How well do first-principles methods describe Dy2Te4SO14 (P-1)?

Volume: calculated: r2SCAN 14.4 Å³/atom; HSE06+D3 13.86 Å³/atom | measured: 14.26 Å³/atom (100 K, diffraction)